As measured, CNb (Fm-3m) has a volume of 11.16 Å³/atom (diffraction). According to revPBE, B1 CNb has an average volume per atom of 11.4 Å3/atom. According to MEAM (force field), B2 AlNi (Pm3̄m) (remark: without LO-TO splitting) has a highest phonon wavenumber at q = 0 (without LO–TO splitting) of 307 cm-1. In the lab, GeN2Zn (Pna21) at ambient pressure shows a band gap of 3.3 eV (approximate value). At the r2SCAN+rVV10 level, GeN₂Zn (P6̄m2) (external pressure of 0.5 GPa) shows a calculated band gap of 0.00 eV. In experiments on unstrained BN (h-BN, P63/mmc), the band gap is 5.9 eV (approximate). At the r2SCAN level, h-BN ([112̄0] axis strained uniaxially by -2%) shows a calculated band gap of 4.20 eV. According to SCAN, GaIn₂P₂Sb (Imm2) has an average volume per atom of 26.4 Å3/atom. According to PBE, ruthenium iridium silicide (RuIrSi₄) (P4/mmm) (under biaxial strain of +2% in the (110) plane, other dimensions fixed) has a DOS near EF (about ±0.2 eV) of 0.581 states/eV per atom and an average in-plane stress (tensile positive) of 6.739 GPa. At the revTPSS level, strontium cerium nickel oxide (SrCeNiO₄) (I4mm) (remark: doubtful: it includes the strain energy of another functional's geometry) shows a ΔHf of -2.41 eV per atom. According to r2SCAN, CoGe₂O₇Y (Cmme) has a largest local spin magnetic moment μ_spin of 1.890 Bohr magnetons. According to PET-OMat-S+D3(BJ) (machine-learned potential), GeO₈SiSn₂ (Pmmm) ((001)-plane biaxial strain: +0.5%) has a strain energy of 0.938 meV/atom and an average in-plane stress (tensile positive) of 2.780 GPa. At the GW (G0W0@PBE) level, Al₄As₃P (Pmm2) (under biaxial strain of +3% in the (001) plane, other dimensions fixed) shows a calculated band gap of 1.92 eV. According to PBE, Mn3Fe2Ni5 (P4/mmm) (-0.75% biaxial strain in the (001) plane) has a DOS near EF (about ±0.2 eV) of 0.976 states/eV per atom, a spin polarization around the Fermi energy of -67.34 %, a largest local spin magnetic moment μ_spin of 3.472 Bohr magnetons, a strain energy of 0.978 meV/atom and an average in-plane stress (tensile positive) of -1.246 GPa. At the HSE06@PBE level, P₂Pb₂S₇ (C2) (ε = +1% along [001], all other strain components zero) shows a calculated band gap of 2.42 eV. According to PBE, GaAlPSb (Pmm2) (remark: doubtful: the gap is so narrow that the bands may be inverted) has an electron effective mass m* of 0.15 mₑ. At the PBEsol level, hafnium tin selenide (HfSnSe₄) (Cmmm) shows a DOS near EF (about ±0.2 eV) of 0.261 states/eV per atom. In experiments on InSb (F-43m), the volume is 33.98 Å³/atom (diffraction). According to PBEsol, zinc-blende InSb (F-43m) has an average volume per atom of 35.7 Å3/atom. At the PET-OMat-S+D3(BJ) (machine-learned potential) level, indium gallium phosphide (In₅GaP₆) (Pm) shows an incompressibility of 67 GPa. At the LDA level, PdCo5 (P-6m2) (-1.2% biaxial strain in the (11-20) plane) shows a DOS near EF (about ±0.2 eV) of 0.927 states/eV per atom, a spin polarization around the Fermi energy of -61.58 % and a largest local spin magnetic moment μ_spin of 1.683 Bohr magnetons. According to TPSS, barium strontium manganese oxide (BaSrMn₂O₅) (Pmc2₁) (ferromagnetically ordered) has a magnetic moment per atom of 0.89 μB per atom. According to WC, titanium tungsten niobium silicide (TiW₂NbSi₄) (Pmm2) has an average volume per atom of 14.9 Å3/atom. At the SevenNet-0 (machine-learned potential) level, lanthanum cadmium oxide (La₂CdO₄) (I4/mmm) (external pressure of 4 GPa) shows an average volume per atom of 15.4 Å3/atom. At the MEAM (force field) level, the Co-Pd compound Co₃Pd (Imm2) ((010)-plane biaxial strain: -1.2%) shows a strain energy of 5.379 meV/atom and an average in-plane stress (tensile positive) of -6.031 GPa. At the LDA level, Pb2GaSbO6 (P4/mmm) (+1.5% uniaxial strain along [110]) shows a calculated band gap of 0.31 eV. According to PBEsol+U, vanadium oxide (VO) (R3̄m) (ε = +1% along [0001], all other strain components zero) has a magnetic moment per atom of 0.00 μB per atom. At the RPBE level, strontium niobium oxide (SrNbO₃) (Cmcm) (external pressure of 5 GPa) (remark: doubtful: it includes the strain energy of another functional's geometry) shows a H − H(Pm3̄m) of 139.1 meV/atom.